Calculated properties

When Ba2HfPbO6 [P4/mmm] is calculated with DFT-PBEsol, the cell volume per atom is 15.0 Å3/atom.

When the (11-20) surface plane of As1 Ga1 In1 Sb1 [R3m] (film 8.8 angstroms in thickness) is calculated with DFT-PBE, the ionization energy is 4.73 eV.

When the (001) surface plane of Ge1 O4 Si1 [P2_1] (film 7.0 angstroms in thickness) is calculated with DFT-PBEsol, the γ_surf is 1.63 J/m².

We ran DFT-PBE on Hf2 N1 P1 [R-3m] and found that its cell volume per atom is 14.7 Å3/atom.

We ran r2SCAN+rVV10 on a sheet of MoS2 and found that its E_vac − E_CBM is 4.40 eV.

When the (11-20) surface of MgZr [R-3m] (7.6 Å film) is calculated with DFT (LDA) (remark: doubtful: it includes the strain energy of another functional's geometry), the γ_surf is 1.48 J/m².

We ran DFT-PBEsol on the (010) surface plane of C2 Si1 Zr1 [Pmc2_1] (film 12.5 angstroms in thickness) (remark: doubtful: the average over energy may be far from the value at the Fermi level itself, and can even change the other way) and found that its density of states N(E) averaged over approximately EF ± 0.2 eV is 0.056 states/eV per atom.

We ran r2SCAN+D3(BJ) on a neutral In monovacancy (VIn) in As1 In2 Sb1 [P-4m2] (vs. pure elements, 32 atoms/cell) (remark: doubtful: it includes the strain energy of another functional's geometry) and found that its formation energy E_f is 2.71 eV.

We ran r2SCAN+rVV10 on a neutral Ga monovacancy (VGa) (site 4 of 4) in Ga4 Se3 Te1 [P3m1] (vs. pure elements, 32 atoms/cell) (remark: doubtful: it includes the strain energy of another functional's geometry) and found that its formation energy E_f is 2.64 eV.

When a Zn-for-Ga substitution (ZnGa) (4-fold site) in Al2 As1 Ga2 N3 [P3m1] (substitution level 1/8) is calculated with DFT-r2SCAN, the density of states N(E) averaged over approximately EF ± 0.4 eV is 0.070 states/eV per atom.

We ran DFT-r2SCAN on a neutral C vacancy (site 4 of 5) in SnSi4C5 [R3m] (40-atom cell, from the pure elements) (remark: doubtful: it includes the strain energy of another functional's geometry) and found that its formation energy E_f is 0.19 eV.

When a Br-for-Se substitution (BrSe) (site 2 of 2) in As4 S1 Se1 [P3m1] (substitution level 1/6) is calculated with MACE-MPA-0 (machine-learned potential) (remark: doubtful: it includes the strain energy of another functional's geometry), the substitution energy E_sub is -0.68 eV.

We ran r2SCAN+D3(BJ) on the (001) surface plane of B1 rubidium chloride (film 9.8 angstroms in thickness) and found that its calculated lowest direct bandgap is 5.558 eV. In experiments on bulk RbCl (rocksalt, Fm-3m), the band gap is 8.2 eV (80 K, direct, Γ15(3/2)-Γ1 interband threshold, optical absorption).

When a Ti-for-Nb substitution (TiNb) in niobium nickel silicide NbNiSi [F-43m] (substitution level 1/8) is calculated with DFT-PBE (remark: doubtful), the density of states N(E) averaged over approximately EF ± 0.4 eV is 0.738 states/eV per atom.

When L12 Fe3Pt [Pm-3m] is calculated with SevenNet-l3i5 (machine-learned potential), the cell volume per atom is 13.1 Å3/atom. In experiments on it, the volume is 12.97 Å³/atom (diffraction).

We ran MACE-MPA-0 (machine-learned potential) on Mg4 Na4 P3 Sb1 [Cm] and found that its formation energy from the elements is -0.41 eV per atom.